AM05 predicts that Al₄SiC₄ (P6₃mc, hexagonal) (+2% strain applied along the [1-100] axis) has a volume per atom of 11 Å³ per atom. Measurements on unstrained Al4SiC4 (P63mc) find a volume of 11.20 Å³/atom (298 K, diffraction).

PET-OMAD-S (machine-learned potential) predicts that Ga5PAs4 (I-4) has a volume per atom of 22 Å³ per atom.

r2SCAN+rVV10 predicts that Rh₂NiIn₄ (I4/mmm, tetragonal) has a volume per atom of 18 Å³ per atom.

DFT-PBEsol predicts that TlGeGaF₆ (P3, trigonal) has a volume per atom of 17 Å³ per atom.

PET-OMat-S (machine-learned potential) gives Zr₃IrRhNiAl₃ (P-6, hexagonal) a volume per atom of 17 Å³ per atom.

r2SCAN-L predicts that Au₃In (Pm-3m, cubic) has a volume per atom of 19 Å³ per atom. Experiment gives Au3In (Pmmn) a volume of 17.98 Å³/atom (diffraction).

PET-OMat-S (machine-learned potential) predicts that K₄CdBi₂ (R-3m, rhombohedral) has a volume per atom of 49 Å³ per atom.

rVV10 gives delta-Sb₂Te (biaxial ε∥ = +0.75%, (10-10) plane) a volume per atom of 34 Å³ per atom.

r2SCAN+D3(BJ) predicts that HfZr2S2Se4 (P3m1) (+1.5% biaxial strain in the (0001) plane) has a volume per atom of 25 Å³ per atom.

r2SCAN+rVV10 gives MgZn2F6 (P-31m) a volume per atom of 11 Å³ per atom.

rev-vdW-DF2 gives Sr₂CdCl₆ (P-31m, trigonal) (at 1.5 GPa) a volume per atom of 27 Å³ per atom.

PET-OMat-S+D3(BJ) (machine-learned potential) predicts that B3 MgSe (biaxial ε∥ = +0.8%, (001) plane) has a volume per atom of 26 Å³ per atom.

DFT-PBEsol gives Si₃GeS₄Se₄ (P1, triclinic) a volume per atom of 24 Å³ per atom.

DFT-PBEsol predicts that Nb3PtN (Pmmm) has a volume per atom of 14 Å³ per atom.

r2SCAN+SOC gives W₂TaMo₃ (Cmm2, orthorhombic) a volume per atom of 16 Å³ per atom.

GFN1-xTB (tight binding) predicts that ordered Sn₀.₂₅Ge₀.₇₅C₂ (P3m1, trigonal) has a volume per atom of 10 Å³ per atom.

DFT-PBEsol gives Ti₂TaAl₃ (P2/m, monoclinic) a volume per atom of 16 Å³ per atom.

DFT (LDA) gives GaAl3N4 (P3m1) (at 10 GPa) a volume per atom of 10 Å³ per atom.

PET-OMAD-S (machine-learned potential) gives YGa₃N₄ (I-42m, tetragonal) a volume per atom of 13 Å³ per atom.

PET-OMat-S (machine-learned potential) predicts that orthorhombic Cu₂GeSe₃ (Imm2, orthorhombic) (biaxial ε∥ = -0.5%, (010) plane) has a volume per atom of 22 Å³ per atom. Measurements on unstrained Cu2GeSe3 (Cc) find a volume of 21.48 Å³/atom (293 K, diffraction).

DFT-HSE06 gives Ca₂ScWO₆ (C2/m, monoclinic) a volume per atom of 12 Å³ per atom.

DFT-HSE06 gives YGe (P21/m) a volume per atom of 23 Å³ per atom.

DFT (LDA) gives Sb₃AlNAs₃ (Cm, monoclinic) a volume per atom of 24 Å³ per atom.

DFT-r2SCAN gives ZrGaZn2 (I4/mmm) a volume per atom of 17 Å³ per atom.

optB86b-vdW gives Hf3SnO8 (I-42m) a volume per atom of 11 Å³ per atom.

DFT-PBEsol gives InAl₂NAs₂ (P3m1, trigonal) a volume per atom of 20 Å³ per atom.

DFT-r2SCAN predicts that Y₃SnSb₄ (Pm-3m, cubic) has a volume per atom of 30 Å³ per atom.

DFT-HSE06 gives Cr₄Ru (I4/m, tetragonal) (biaxial ε∥ = -1%, (001) plane) a volume per atom of 11 Å³ per atom.

MS1 gives MgCN2 (R-3m) (-1% uniaxial strain along [11-20]) a volume per atom of 11 Å³ per atom.

DFT-r2SCAN predicts that Fr₄BiAsSb₄ (Fmm2, orthorhombic) has a volume per atom of 51 Å³ per atom.

DFT (LDA) predicts that Cs4KNaAt6 (C2/m) has a volume per atom of 49 Å³ per atom.

DFT-PBEsol predicts that Fe₅Ru (Cmmm, orthorhombic) has a volume per atom of 11 Å³ per atom.